Simulation summary

Formula & Symmetry & Theory & Remark & E_form [eV/atom] & experiment \\
\hline
triclinic AgBiP2S6 & P-1, no. 2 & r2SCAN & it relaxed far from the starting structure & -0.34 & - \\
C16 Zr2Ni & I4/mcm & optB86b-vdW & - & -0.36 & formation enthalpy -93.61 kJ/mol (298 K, direct synthesis calorimetry) \\
monoclinic SrHI3O9 & P2_1/c, no. 14 & BLYP & it relaxed far from the starting structure & -0.78 & - \\
NbSe3 & P21/m & r²SCAN+rVV10 & - & -0.80 & - \\
cubic Laves phase NdIr2 & - & optB88-vdW & - & -0.77 & formation enthalpy -203 kJ/mol (give or take 0.016, by direct synthesis calorimetry) \\
orthorhombic Ba3Gd2P4S16 & Pbcn, no. 60 & revPBE & - & -1.14 & - \\
stage-1 RbC8 & - & B3LYP & - & -0.02 & formation enthalpy -48.5 kJ/mol (from graphite and excess metal) \\
NiCO3 & R-3c & r2SCAN & - & -1.41 & formation enthalpy -664 kJ/mol (298 K) \\